t-zirconia(1 0 0) surface, d_slab = 3.6 Å | GGA-PBE | ionization energy 6.2 eV
LiAsSe2 [Cc], (010) surface, 8.1 Å film | HSE06+D3(BJ) | computed band gap 1.3 eV; vs expt.: bulk LiAsSe2 (Cc): band gap = 1.06 eV (powder)
YAlO3 (yttrium orthoaluminate) [Imma, orthorhombic], neutral Va_{O} (5-fold site), 40-atom simulation cell, with respect to the elemental phases | GGA-PBEsol | formation energy 6.6 eV
Ga5P3As2(11-20) surface [R3m, rhombohedral], d_slab = 3.9 Å | revTPSS (remark: doubtful: it includes the strain energy of another functional's geometry) | surface energy 0.5 J/m2
GeCr2SiTe6 [R3], sheet, 4 layers | PBE+D3(BJ) | net magnetic moment 0.6 μB/atom
monoclinic gallium(III) sulfide(0 1 0) surface, d_slab = 9.8 Å | PBE+D3(BJ) (remark: doubtful: it includes the strain energy of another functional's geometry) | surface energy 0.6 J/m2
Ti2Te2P [R-3m, rhombohedral], sheet, 2 layers thick | r²SCAN+D3(BJ) | cleavage energy 0.4 J/m2
ZrTiSi2 [Pmn2_1, orthorhombic], Ge_{Si} (next to 2 Si, 3 Ti and 4 Zr), site fraction 1/16 | r²SCAN+rVV10 (remark: doubtful: it includes the strain energy of another functional's geometry) | substitution energy 0.3 eV
Th3Si2 [P4/mbm], (101) surface, 7.3 Å film | r²SCAN+SOC | work function 3.2 eV
Al2PSb(11-20) surface [P3m1, trigonal], d_slab = 14.3 Å | GGA-PBEsol | ionization energy 4.8 eV
Li2MgMn3O8 [R-3m, rhombohedral] | GGA-PBE | largest spin moment on one atom 2.466 μB; vs expt.: Li2MgMn3O8 (cation-ordered cubic spinel, P4332): ordered moment = 3 μB (powder, for Mn, 1.8 K, SQUID magnetisation isotherm up to 7 T)
AlTaO4 (aluminum tantalate) [C2/m, monoclinic], (0 0 1) slab, d_slab = 12.4 Å | GGA-PBE | mean distance to the nearest neighbour 1.879 Å | distance between the film's outermost nuclei 10.85 Å | shortest distance between two atoms 1.804 Å
TiGa3 [Pm-3m, cubic], neutral Ga_{Ti}, supercell of 32 atoms, under gallium-rich conditions | rVV10 (remark: doubtful: it includes the strain energy of another functional's geometry) | formation energy 1.1 eV
MgZn3O4 [Amm2] | HSE06@PBE | computed band gap 3.0 eV; vs expt.: MgZn3O4 (alloy, P63mc): band gap = 3.83 eV (film, optical absorption)
AuCuSn2(0 1 0) surface [Pnnm, orthorhombic], d_slab = 3.6 Å | WC | work function 4.2 eV
Cd3HgTe4 [P-43m, cubic] | r²SCAN | volume 35 Å³/atom